- HfNb2Pt [P42/mmc], on the lattice of TiNb2Pt: vdW-DF density of states within about 0.2 eV of the Fermi level 0.689 states/eV per atom
- Be2HgCd2Te5 [R3m, #160]: DFT (PBEsol) calculated smallest direct gap 0.672 eV
- Zn3Mg2S5 [I-4m2, #119], on the lattice of Mg2Zn3Se5: r2SCAN meta-GGA static permittivity 10.0
- VLa2CdO6 [R-3, #148]: DFT (PBEsol) net moment 0.10 μB per atom
- CoRuVSi3 [R3m, #160], at 3 GPa: SevenNet-l3i5 (machine-learned potential) volume 13.8 Å³ per atom
- PbSc2 [P63/mmc, #194]: r2SCAN meta-GGA (remark: without LO-TO splitting) top optical phonon 219 cm⁻¹
- Ta4W5 [P-3m1]: HSE06 hybrid DFT (remark: without LO-TO splitting) top optical phonon 201 cm⁻¹
- TaHfW4Mo2 [P-4m2]: r2SCAN meta-GGA density of states within about 0.2 eV of the Fermi level 0.555 states/eV per atom
- YCdAsSe [R3m, #160]: DFT-LDA mean electron mass 0.16 electron masses
- Ti2W [I4/mmm]: SevenNet-0 (machine-learned potential) (remark: without LO-TO splitting) top optical phonon 253 cm⁻¹
- HgCdC4N4S4 [I-4, #82]: DFT (PBEsol) (remark: without LO-TO splitting) top optical phonon 2163 cm⁻¹ [measured: highest zone-centre phonon = 2120 cm⁻¹ (FTIR absorption)]
- GaPS2Se2 [C2, #5], on the lattice of InPS2Se2: r2SCAN meta-GGA static permittivity 8.2
- Ga2AgHf [P4/mmm, #123]: OFR2 volume 16.8 Å³ per atom
- ZnScGaSe2STe [P1]: HSE06 hybrid DFT calculated band gap 2.51 eV
- Co2B [C2/m, #12]: HSE06 hybrid DFT density of states within about 0.2 eV of the Fermi level 0.233 states/eV per atom, spin polarisation near the Fermi level 13.12 %, largest spin moment on one atom 1.899 μB [measured: Co2B (tetragonal I4/mcm): ordered moment = 0.76 μB (for Co, magnetization)]
- Au4Ru2Sc3Zr3 [I4/mmm, #139]: TM density of states within about 0.4 eV of the Fermi level 0.775 states/eV per atom